Calculations on Cd4BeZnSe2Te4 [P3m1, trigonal] with HSE06@PBE yield a calculated minimum direct band gap of 1.095 eV.

With GW (G₀W₀@PBE), we obtain for cubic LaAlO3 [Pm-3m] (at 12 GPa) a calculated minimum direct band gap of 5.032 eV. In experiments on LaAlO3 (rhombohedral perovskite, R-3c) at ambient pressure, the band gap is 5.5 eV (single crystal, 300 K, VUV optical absorption).

Calculations on ZrHfO4 [P21/c] with r²SCAN yield a calculated minimum direct band gap of 4.280 eV.

With GGA-PBEsol, we obtain for disodium peroxide [Immm, orthorhombic] ((010) plane strained biaxially by -3.6%) a calculated minimum direct band gap of 1.963 eV.

Calculations on Sc2GaN3 [P-3m1, trigonal] (at the lattice parameters of Sc2InN3) with LDA yield a calculated minimum direct band gap of 1.909 eV.

Calculations on Cs4ZnCl6 [Im-3m, cubic] with GGA-PBEsol yield a calculated minimum direct band gap of 4.094 eV.

With HSE03, we obtain for cubic barium titanium oxide [Pm-3m, cubic] (-3.6% uniaxial deformation along [111], cell otherwise fixed) a calculated minimum direct band gap of 2.820 eV. Experiment gives unstrained BaTiO3 (Pm-3m) a band gap of 3.41 eV (thermal gap from high-temperature equilibrium conductivity (above 600 C), conductivity minimum vs PO2).

Calculations on Lu3TaO7 [C2221, orthorhombic] with GGA-PBEsol yield a calculated minimum direct band gap of 3.368 eV.

Calculations on MgCd2ZnS4 [P3m1, trigonal] with r²SCAN yield a calculated minimum direct band gap of 2.148 eV.

With SCAN, we obtain for KYZr2O6 [P4/mmm] (on the lattice of KLaZr2O6) a calculated minimum direct band gap of 3.548 eV.

With GGA-PBE, we obtain for ilmenite-type lithium metatantalate [R-3, rhombohedral] a calculated minimum direct band gap of 4.441 eV. In experiments on LiTaO3 (R3c), the smallest direct gap is 4.9 eV (298 K).

Calculations on trirutile-type lithium hexafluorotitanate (under uniaxial strain of -1.5% in the [100] direction) with B3LYP yield a calculated minimum direct band gap of 6.819 eV.

With HSE06, we obtain for InGa3TeSe3 [P3m1, trigonal] ((0001) plane strained biaxially by +3%) (remark: doubtful: the gap is so narrow that the bands may be crossed or inverted) a calculated minimum direct band gap of 0.167 eV.

Calculations on wurtzite GaN [P63mc] (+3% biaxial strain in the (0001) plane, other dimensions held) with HSE06@PBE yield a calculated minimum direct band gap of 2.688 eV. In the lab, unstrained GaN (P63mc) shows a band gap of 3.34 eV.

With GGA-PBE, we obtain for ScInN2 [R-3m, rhombohedral] a calculated minimum direct band gap of 2.614 eV.

With GGA-PBE, we obtain for B1 calcia ((001) plane strained biaxially by +3%) a calculated minimum direct band gap of 4.012 eV. Experimentally, unstrained CaO (NaCl type, Fm-3m) has a smallest direct gap of 6.88 eV (single crystal, 2 K, direct gap at X point).

Calculations on SeI2 [P42/mnm] with LDA yield a calculated minimum direct band gap of 0.814 eV.

Calculations on SnF2 [P41212] (-1% biaxial strain in the (110) plane) with r²SCAN yield a calculated minimum direct band gap of 4.246 eV.

Calculations on a sheet of Sb2Te3 (-1.6% uniaxial strain along a shortest lattice vector) with GGA-PBEsol yield a calculated minimum direct band gap of 0.917 eV.

Calculations on MgZn2O3 [Cm, monoclinic] ((100) plane strained biaxially by -1.2%) with HSE06@PBE yield a calculated minimum direct band gap of 3.391 eV. When MgZn2O3 (alloy, P63mc) is measured, the band gap is 3.99 eV (film, optical transmission).

Calculations on zirconium orthosilicate [F-43m, cubic] with HSE06 yield a calculated minimum direct band gap of 6.393 eV.

With GW (G₀W₀@PBE), we obtain for HfSSe [P21/m, monoclinic] (under uniaxial strain of -0.8% in the [001] direction) a calculated minimum direct band gap of 1.423 eV.

Calculations on MgGe2O5 [Cmcm, orthorhombic] (at 5 GPa) with HSE06 yield a calculated minimum direct band gap of 4.617 eV.

Calculations on CsSrClI2 [P4/mmm, tetragonal] with GGA-PBE yield a calculated minimum direct band gap of 4.088 eV.